Simulation summary

## caesium trivanadate (CsV₃O₈) [P2₁/m, No. 11]
PBE+U results
volume per atom: 15.8 Å^3/atom

## CoGe₂TeO₆ [Fm3̄m, No. 225]
DFT-PBE results
volume per atom: 12.3 Å^3/atom

## GeSi5N8 [R-3m]
SevenNet-0+D3(BJ) (machine-learned potential) results
volume per atom: 8.6 Å^3/atom

## AuCuSn₂ [P3̄m1, No. 164], -1.5% biaxial strain in the (0001) plane
PET-OMat-S (machine-learned potential) results
volume per atom: 21.3 Å^3/atom

## A15 V3Pt [Pm-3n], +3% biaxial strain in the (110) plane
DFT-PBE results
volume per atom: 14.4 Å^3/atom
experiment: unstrained V3Pt (Pm-3n): volume = 13.95 Å³/atom (diffraction)

## zirconium(IV) silicate (ZrSiO₄) [Cmmm, No. 65]
DFT-r2SCAN results
volume per atom: 10.3 Å^3/atom
experiment: ZrSiO4 (I41/amd): volume = 10.97 Å³/atom (diffraction)

## GeSiN₂ [R3m, No. 160], -2% biaxial strain in the (0001) plane
MACE-MPA-0+D3(BJ) (machine-learned potential) results
volume per atom: 12.9 Å^3/atom

## fcc elemental erbium, -1.6% uniaxial strain along [001]
DFT-PBEsol results
volume per atom: 30.2 Å^3/atom
experiment: unstrained Er (P63/mmc): volume = 30.50 Å³/atom (43 K, diffraction)

## zincblende SiGe [F4̄3m, No. 216]
DFT-PBE results
volume per atom: 22.1 Å^3/atom

## Sr₂HfTiO₆ [P4/mmm, No. 123]
MACE-MPA-0+D3(BJ) (machine-learned potential) results
volume per atom: 13.0 Å^3/atom

## B2 RuGa
DFT-PBEsol results
volume per atom: 13.3 Å^3/atom
experiment: volume = 13.64 Å³/atom (diffraction)

## hcp elemental tantalum
MS2 results
volume per atom: 18.1 Å^3/atom
experiment: Ta (P-421m): volume = 18.41 Å³/atom (diffraction)

## Ca₃S₂Se [P6̄m2, No. 187]
PET-MAD-S 1.6 (machine-learned potential) results
volume per atom: 24.3 Å^3/atom

## GaB₂P₃ [Cmc2₁, No. 36]
DFT-PBE results
volume per atom: 14.4 Å^3/atom

## BaPbSn₂O₆ [Amm2, No. 38], +1% biaxial strain in the (001) plane
optB88-vdW results
volume per atom: 14.9 Å^3/atom

## RuCo₃Si₈ [C2/m, No. 12], at 4.5 GPa
GFN1-xTB (tight binding) results
volume per atom: 14.0 Å^3/atom

## Ta₃Nb₃C₂As₄ [P3̄m1, No. 164]
rSCAN results
volume per atom: 15.4 Å^3/atom

## CsBaI₃ [Pnma, No. 62], -0.75% uniaxial strain along [001]
MACE-MPA-0+D3(BJ) (machine-learned potential) results
volume per atom: 48.1 Å^3/atom

## TaW2 [I4/mmm]
DFT-PBEsol results
volume per atom: 16.2 Å^3/atom

## Ga₃N₂Sb [P3m1, No. 156]
SevenNet-0 (machine-learned potential) results
volume per atom: 16.9 Å^3/atom

## wolfram (W) [Im3̄m, No. 229], -0.75% biaxial strain in the (110) plane
GFN1-xTB (tight binding) results
volume per atom: 16.9 Å^3/atom
experiment: unstrained W (Im-3m): volume = 15.85 Å³/atom (298 K, diffraction)

## BaSrHfZrO6 [Pmmm]
DFT-r2SCAN results
volume per atom: 14.4 Å^3/atom

## SrCuSb [P63/mmc]
DFT-r2SCAN results
volume per atom: 26.1 Å^3/atom

## GaSbO4 [P3121]
PBE+D3(BJ) results
volume per atom: 15.3 Å^3/atom

## SrGa2Se4 [Cccm], -1.2% biaxial strain in the (010) plane
DFT-PBEsol results
volume per atom: 25.7 Å^3/atom

## h-MgO [P63/mmc]
DFT-PBEsol results
volume per atom: 11.1 Å^3/atom
experiment: MgO (Fm-3m): volume = 9.31 Å³/atom (296 K, diffraction)

## Se [C2/m], at 4.5 GPa
DFT-PBEsol results
volume per atom: 20.6 Å^3/atom
experiment: Se (P21/c) at ambient pressure: volume = 28.47 Å³/atom (173 K, diffraction)

## TiVO₄ [P2₁/c, No. 14], -1.5% biaxial strain in the (001) plane
DFT-PBEsol results
volume per atom: 9.8 Å^3/atom

## GST225 (Ge₂Sb₂Te₅) [Cm, No. 8], +3% biaxial strain in the (001) plane
DFT-PBEsol results
volume per atom: 31.2 Å^3/atom

## CuCo₂ [P6̄m2, No. 187]
MACE-MPA-0 (machine-learned potential) results
volume per atom: 11.3 Å^3/atom

## Mn₂HfSnO₆ [R3, No. 146]
DFT-PBE results
volume per atom: 12.1 Å^3/atom

## defect chalcopyrite mercury indium selenide
PET-OMAD-S (machine-learned potential) results
volume per atom: 28.2 Å^3/atom
experiment: volume = 28.00 Å³/atom (diffraction)